Calculations on gamma-silicon nitride (space group Fd3̄m, no. 227) (1.5 GPa) with GGA-PBEsol yield a volume per atom of 8 Å^3/atom. In experiments on Si3N4 (P63/m) at ambient pressure, the volume is 10.39 Å³/atom (200 K, diffraction).
Calculations on Cd2Zn8S8TeSe (space group Pm) (-1.5% uniaxial strain along [100]) with HSE06@PBE yield a computed band-gap energy of 1.6 eV.
With SevenNet-l3i5 (machine-learned potential), we obtain for tetragonal Fe₅Co₄Pt₂Ni₃ (space group P4mm, no. 99) (remark: doubtful: it relaxed to a cell whose proportions differ from the given one's by over 8%) a single-crystal elastic constant C44 of 134.9 GPa.
Calculations on tetragonal CoNiAl₂ (space group P4/mmm, no. 123) ((110) plane strained biaxially by -3.6%, remaining dimensions unchanged) with GGA-PBE yield a DOS near E_F (about ±0.2 eV) of 0.602 states/eV per atom, a mean magnitude of the group velocity on the Fermi surface of 4.061 10⁵ m/s, a spin polarization around the Fermi energy of 4.50 %, a maximum local spin moment of 0.208 μ_B, an energy difference ΔE with respect to the unstrained lattice of 36.11 meV/atom and an avg. in-plane stress (+ = tension) of -14.12 GPa.
With GGA-PBE, we obtain for an isolated sheet of Sn₂PtS₃Se₃ a hole effective mass (harmonic mean over directions) of 0.420 m_0.
Calculations on Co3NiSi8 (space group Cmmm) with GGA-PBE yield a volume per atom of 13 Å^3/atom.
Calculations on monoclinic MgMnTe₂ (space group Cm, no. 8) (+2.25% [001] uniaxial strain) with GGA-PBEsol yield a maximum local spin moment of 4.139 μ_B, an energy difference ΔE with respect to the unstrained lattice of 1.886 meV/atom and a stress along the uniaxial loading direction (positive for tension) of 0.883 GPa.
Calculations on tetragonal BST50 (space group I4mm, no. 107) (-1.2% (001) biaxial strain) with GGA-PBE yield a conduction-band effective mass of 0.62 m_0.